Calculated properties

In4Al2NAs5 [P3m1, #156], -3% equibiaxial strain in (0001)
functional: DFT (r2SCAN)
strain normal to the (0001) plane: 1.632 %

Sc3Ru4Zn intermetallic [R-3m, #166]
functional: HLE17
density of states within about 0.2 eV of the Fermi level: 0.654 states/eV per atom

Ag4Cl2IBr [Ama2]
functional: r2SCAN0
remark: doubtful: it includes the strain energy of another functional's geometry
energy relative to the I-4 order: 6.988 meV/atom

Fe5Co4Mn intermetallic [P4/mmm, #123]
functional: DFT-PBEsol
volume: 10.9 Å³ per atom

Sn4Ge4SeSTe6 [P-1], +2.4% biaxial strain in the (001) plane
functional: hybrid DFT (HSE06)
calculated smallest direct gap: 0.422 eV

Mg6Cd2Zn4Te3S9 [Pm]
functional: DFT (LDA)
remark: doubtful: it includes the strain energy of another functional's geometry
energy of formation: -0.91 eV per atom

lithium titanium lead oxide LiTi2PbO6 [C2/c, #15]
functional: DFT-PBEsol
volume: 13.6 Å³ per atom

Sn3Si3C4Ge2 [P3m1, #156], at p = 1 GPa
functional: hybrid DFT (HSE06)
calculated band gap: 0.00 eV

Au2C3S3 [P-1, #2]
functional: PET-OMAD-S (machine-learned potential)
energy of formation: 0.13 eV per atom

platinum palladium germanide PtPdGe2 [Pmn2_1, #31], -0.75% equibiaxial strain in (001)
functional: hybrid DFT (HSE06)
volume: 16.0 Å³ per atom

zinc molybdenum oxide Zn2MoO4 [C2/c, #15]
functional: DFT (r2SCAN)
hole mass (harmonic mean over directions): 0.370 m_e

B19 WIr, +1.2% strain applied along the [001] axis
functional: PET-OMAD-S (machine-learned potential)
energy relative to the unstrained cell: 2.968 meV/atom
uniaxial stress, positive in tension: 5.343 GPa

AlCo2 intermetallic [Fd-3m, #227]
functional: LAK
density of states within about 0.2 eV of the Fermi level: 0.788 states/eV per atom
spin polarisation near the Fermi level: -54.42 %
largest spin moment on one atom: 1.872 μB

Mg3CdHf4Ni6 intermetallic [Pm, #6]
functional: DFT (r2SCAN)
remark: doubtful: the average over energy may be far from the value at the Fermi level itself, and can even change the other way
density of states within about 0.4 eV of the Fermi level: 0.604 states/eV per atom

FeGe2C6P6 [P-31m, #162]
functional: r2SCAN0
calculated smallest direct gap: 2.135 eV

BeZn3S3Se [Cm, #8]
functional: PET-OMAD-S+D3(BJ) (machine-learned potential)
bulk modulus: 81 GPa

CaMg2Ir intermetallic [Cmcm, #63], (001) plane strained biaxially by +1%, remaining dimensions unchanged
functional: PET-OMAD-S (machine-learned potential)
energy relative to the unstrained cell: 1.284 meV/atom
mean in-plane stress, positive in tension: 1.004 GPa

yttrium scandium gallium nitride YSc2GaN4 [Cm, #8]
functional: hybrid DFT (HSE06)
calculated smallest direct gap: 2.449 eV

thallium indium bismuth hydride TlInBiH [P3m1, #156]
functional: r2SCAN+rVV10
volume: 26.0 Å³ per atom

NbRu5CuAl5 intermetallic [I-4m2, #119]
functional: SevenNet-l3i5 (machine-learned potential)
shear modulus (Hill average): 62.12 GPa
Young's modulus (Hill average): 168.1 GPa
elastic constant C11: 277.1 GPa
elastic constant C12: 137.4 GPa
elastic constant C13: 153.6 GPa
elastic constant C33: 268.2 GPa

CO2 [Cmce, #64]
functional: DFT (LDA)
remark: without LO-TO splitting
top optical phonon: 2391 cm⁻¹
expt.: CO2 (alpha-CO2 (cubic), Pa-3): highest zone-centre phonon = 2344 cm⁻¹ (film, 65 K, infrared transmission spectroscopy)

CSe [Pnma, #62], at p = 1 GPa
functional: HSE06+BSE
binding energy of the lowest direct exciton: 1.268 eV
energy of the lowest bright exciton: 2.618 eV

KCdCO3F [P-6m2, #187]
functional: DFT (r2SCAN)
calculated band gap: 2.62 eV
expt.: optical gap = 5.46 eV (powder, UV-vis diffuse reflectance)

H2Hg2O3 [P-3m1, #164]
functional: RPA@r2SCAN
remark: doubtful: it includes the strain energy of another functional's geometry
energy of formation: -0.52 eV per atom